We ran GW (G0W0@PBE) on antifluorite dilithium telluride (Fm-3m) and found that its computed energy band gap is 3.70 eV. We ran DFT (LDA) on MnFe5 (P-3m1) (+0.75% biaxial strain in the (0001) plane) and found that its computed energy band gap is 0.00 eV. When ordered PbZr0.5Ti0.5O3 (I4mm) (under biaxial strain of -2.4% in the (001) plane) is calculated with GLLB-SC, the computed energy band gap is 3.93 eV. When a sheet of InS (+2.4% uniaxial strain along a shortest lattice vector, other dimensions held) is calculated with DFT-HSE06, the computed energy band gap is 2.63 eV. When SiWO5 (I4mm) (P = 1.5 GPa) is calculated with HSE06@PBE, the computed energy band gap is 3.47 eV. We ran DFT-HSE06 on a sheet of ordered TlGaS0.5Se1.5 and found that its computed energy band gap is 1.71 eV. We ran DFT-HSE06 on SiGe (P21/m) (-1% biaxial strain in the (001) plane) (remark: doubtful: the step to a band edge, which was taken from another method's bands, may not hold here) and found that its computed energy band gap is 0.92 eV. In the lab, Si0.5Ge0.5 (alloy, amorphous) shows an optical gap of 1.43 eV (film, hydrogenated a-Si,Ge:H, about 50 at.% Ge, magnetron sputtered, Tauc plot). When AlB3Sb4 (P-6m2) is calculated with DFT (LDA), the computed energy band gap is 0.00 eV. We ran rSCAN on Li2NbSe2 (P-4m2) (under biaxial strain of +2.4% in the (001) plane) and found that its computed energy band gap is 0.00 eV. We ran HSE06@PBE on ordered Ba0.5Ca0.5HfO3 (I-42m) (P = 4.5 GPa) and found that its computed energy band gap is 6.01 eV. When alpha-quartz silicon dioxide (under biaxial strain of +2.25% in the (0001) plane) is calculated with GW (G0W0@PBE), the computed energy band gap is 8.74 eV. As measured, unstrained SiO2 (hexagonal, P3121) has a band gap of 8.9 eV (direct). We ran DFT-PBEsol on GaAl2N3 (P3m1) (under biaxial strain of +2% in the (11-20) plane) and found that its computed energy band gap is 2.57 eV. When GaAl2N3 (alloy, P63mc) is measured, the band gap is 4.87 eV (film, optical transmittance and reflectance). We ran DFT-r2SCAN on GaAlNAs (P-6m2) (at the lattice parameters of GaAlNP) and found that its computed energy band gap is 0.00 eV. When GaAl3N4 (Pm) (Pm order with 38% unlike pairs) is calculated with HSE06@PBE, the computed energy band gap is 4.87 eV. In experiments on Al0.75Ga0.25N (alloy, wurtzite, P63mc), the band gap is 5.25 eV (film, 300 K, deep-UV photoluminescence). We ran DFT-r2SCAN on PtAg2 (Fm-3m) and found that its computed energy band gap is 0.00 eV. We ran DFT-HSE06 on V2SbTe (P-6m2) (remark: not the ground state) and found that its computed energy band gap is 0.00 eV. When Ga3AlAs4 (Fmm2) is calculated with MS2, the computed energy band gap is 1.26 eV. Measurements on Ga0.75Al0.25As (alloy, F-43m) find a band gap of 1.81 eV (film, 300 K, direct, reflectivity). When ordered Sn0.125Ge0.75Si0.125 (P3m1) (uniaxial strain ε = -1.5% along [0001]) is calculated with DFT-PBEsol, the computed energy band gap is 0.00 eV. When ScSbSe2Te (R3m) is calculated with HSE03, the computed energy band gap is 1.27 eV. When ZrNb2CN2 (P3m1) is calculated with AM05, the computed energy band gap is 0.00 eV. When TiNbO4 (Cmmm) (-3% biaxial strain in the (100) plane) is calculated with optB88-vdW+U, the computed energy band gap is 0.00 eV. When ordered PbHf0.5Ti0.5O3 (P4/mmm) is calculated with HSEsol, the computed energy band gap is 2.77 eV. When cubic lead titanium oxide (Pm-3m) (starting from the Pm-3m structure) is calculated with GW (G0W0@PBE), the computed energy band gap is 2.83 eV. When ordered In0.25Ga0.75P (Cm) is calculated with GW (G0W0@PBE), the computed energy band gap is 2.02 eV.